crystal  symmetry  case  functional  remark  result  observed
trigonal Cr2Ge3MoO18Sr6  P-3m1, trigonal  -  r2SCAN  -  enthalpy of formation -2.62 eV per atom  -
tetragonal AlBiO6PbTi  P42/m, tetragonal  -  PBEsol  -  bulk modulus 70 GPa  -
rhombohedral B8Hf3O24SiSr4  R-3, rhombohedral  -  r²SCAN+rVV10  -  rigidity modulus 53 GPa; modulus of elasticity in tension 139 GPa  -
monoclinic Al5HN5NaO  C2/m, monoclinic  -  r2SCAN  -  calculated band-gap energy 3.95 eV  -
monoclinic AsNaPtS2  P21, monoclinic  -  r²SCAN, over all directions  -  electron effective mass 0.63 m_0  -
trigonal As6In5LaSr2  P3m1, trigonal  (11-20) surface plane  r2SCAN  on (11−20), N next to La and Sr, H to As  final-state energy for NH3 dissociation onto adjacent sites (r2SCAN) -1.05 eV  -
Na13Ta3W2Se20  Cc  (10-2) surface  r²SCAN+rVV10  perhaps lowered by a distortion  surface energy γ 0.28 J/m^2  -
monoclinic Ca2O7Ta2  P21, monoclinic  -  HSE06  -  calculated direct gap E_g^dir 4.94 eV  -
monoclinic P3RbSi2  C2/c, monoclinic  -  r2SCAN  -  ρ 2.76 g/cm³; signed distance to the hull of all other phases (positive above) -84 meV/atom; cohesive energy E_c 3.82 eV per atom  -
monoclinic Ca7Ge6La4  C2/m, monoclinic  (100) surface plane  r2SCAN  -  work function φ 2.42 eV  -
Rb2HgSe2  I4/mmm  -  r²SCAN+rVV10, with faces that a learned potential relaxed and DFT didn't  -  formation energy of a 5 nm nanoparticle from MLIP-relaxed slabs (no DFT relaxation) -0.910 eV per atom  -
tetragonal OPb  P4/n, tetragonal  -  HSE06+D3  -  calculated band-gap energy 2.32 eV  OPb (tetragonal alpha-OPb, P4/nmm): band gap 1.9 eV (optical measurement)
orthorhombic F4PrRb  Pnma, orthorhombic  ion: F, by: vacancy, directions: 1  r²SCAN+rVV10 (on a learned potential's structures, which DFT didn't relax again where its forces were small, with any size correction from that potential's own relaxations)  -  F vacancy migration barrier along the lowest-energy path 0.34 eV  -
cubic CoMn2Ni  Fm-3m, cubic  -  r2SCAN  -  magnetic moment per atom 2.27 μB per atom  -
SrCaSiO4  P21/c  (010) surface  r2SCAN  -  ionization potential (IP) 4.70 eV  -
monoclinic NbS48V27  C2/m, monoclinic  -  r2SCAN  -  atomic volume 17.9 A^3/atom  -